epsilon-TaN(101̄0) surface (No. 189), 15.0 Å thick | GGA-PBEsol | calculated band gap: 0.00 eV [measured: bulk TaN (ε, hexagonal, P-62m): band gap 0 eV (a metal, no gap)]
YScInN₃(010) surface (No. 44), 4.7 Å thick | r²SCAN | calculated band gap: 1.76 eV
ordered Ta₀.₅Nb₀.₅N (No. 44) | HSE | calculated band gap: 0.84 eV
w-BN(112̄0) surface (No. 186), 7.6 Å thick | HSE | calculated band gap: 5.43 eV [measured: bulk BN (phase not stated): band gap 5.9 eV (298 K)]
ordered W₀.₅Mo₀.₅Te₂ (No. 31) | PBE+D3(BJ) | calculated band gap: 0.00 eV
In5GaAs2P4 (Pm) | WC | calculated band gap: 0.38 eV
ordered In₁.₅Al₀.₅S₃ (No. 146) | GGA-PBEsol | calculated band gap: 0.93 eV
PdIn(110) surface (No. 221), 11.5 Å thick | optB86b-vdW | calculated band gap: 0.00 eV [measured: bulk PdIn (B2, Pm-3m): band gap 0 eV (a metal, no gap)]
CuInAl, film with its surfaces parallel to the (110) planes, approximately 9 Å thick, with Mg on the outermost In sites | LDA | calculated band gap: 0.00 eV
ZrSeTe (No. 156), atomically thin sheet, 2L | PBE+SOC | calculated band gap: 0.00 eV
In3AlGa2S6, sheet | GGA-PBEsol | calculated band gap: 2.16 eV
2H β-GaSe, atomically thin sheet, layer count 1 | r²SCAN | calculated band gap: 2.59 eV [measured: GaSe (P63/mmc): band gap 2.3 eV (film, 3 layers, 77 K, scanning tunnelling spectroscopy)]